DFT results

Within HSE06, AgAl4K3O8 (P2_1/c, monoclinic) is found to have a computed VBM–CBM gap of 3.86 eV. fergusonite yttrium niobate (C2/c, monoclinic) was studied in HSE06, where its computed VBM–CBM gap equals 5.22 eV. Experiment gives it a band gap of 4.1 eV (powder, absorption edge and luminescence excitation). KSmO2 (R-3m) was studied in r2SCAN+rVV10 (remark: 4f levels left out), where its computed VBM–CBM gap equals 4.20 eV. KNiF5 (P212121) was studied in HSE06, where its computed VBM–CBM gap equals 3.38 eV. Within HSE06, KO6ScZn4 (R-3m, rhombohedral) is found to have a computed VBM–CBM gap of 3.38 eV. FInNb4O5 (P4/mmm, tetragonal) was studied in r²SCAN, where its computed VBM–CBM gap equals 0.00 eV. Within r²SCAN, LaSb2Se6Y (P2_1/c, monoclinic) is found to have a computed VBM–CBM gap of 1.64 eV. Within HSE06, AgGa5S8 (P-42m, tetragonal) is found to have a computed VBM–CBM gap of 2.33 eV. Within HSE06, marcasite LiO2 (Pnnm) is found to have a computed VBM–CBM gap of 2.25 eV. Within HSE06, GaAlN2 (P3m1) is found to have a computed VBM–CBM gap of 4.24 eV. Na6O7PdSc2 (P-1, triclinic) was studied in HSE06, where its computed VBM–CBM gap equals 3.67 eV. As4Ga2In2TeZn (P1, triclinic) was studied in G0W0 with spin-orbit coupling, where its computed VBM–CBM gap equals 0.94 eV. lithium indium telluride (Pmc2_1, orthorhombic) was studied in HSE06, where its computed VBM–CBM gap equals 1.81 eV. Experimentally, LiInTe2 (chalcopyrite, I-42d) has a band gap of 1.46 eV. Within r2SCAN+rVV10, oxygen monofluoride (C2, monoclinic) is found to have a computed VBM–CBM gap of 3.49 eV. Within HSE06, BiCs2O6V (P2_1/m, monoclinic) is found to have a computed VBM–CBM gap of 2.67 eV. Bi2Pb3Te6 (Fddd, orthorhombic) was studied in HSE06 (remark: without spin-orbit coupling), where its computed VBM–CBM gap equals 0.70 eV. CF7N (R3m, rhombohedral) was studied in HSE06, where its computed VBM–CBM gap equals 9.54 eV. Within G0W0 with spin-orbit coupling, As4HgMgSi2 (I-4, tetragonal) is found to have a computed VBM–CBM gap of 1.60 eV. Within HSE06, HfN4OTa2 (Cmcm, orthorhombic) is found to have a computed VBM–CBM gap of 2.72 eV. Within DD-RSH-CAM with spin-orbit coupling, AgAl2LiTe4 (I-4, tetragonal) is found to have a computed VBM–CBM gap of 3.01 eV. Within DD-r2SCANH with spin-orbit coupling, Ca3Al2Ge3O12 (Ia-3d) is found to have a computed VBM–CBM gap of 7.38 eV. Measurements on it find an optical gap of 6.0 eV (garnet, approximate, absorption edge near 210 nm, diffuse reflectance). H2Hg2NbS4Ta (P-6m2, hexagonal) was studied in HSE06, where its computed VBM–CBM gap equals 0.45 eV. Within HSE06, Ba3InN3 (P63/m) is found to have a computed VBM–CBM gap of 1.05 eV. P8TeZn (P2_1/m, monoclinic) was studied in HSE06, where its computed VBM–CBM gap equals 0.27 eV.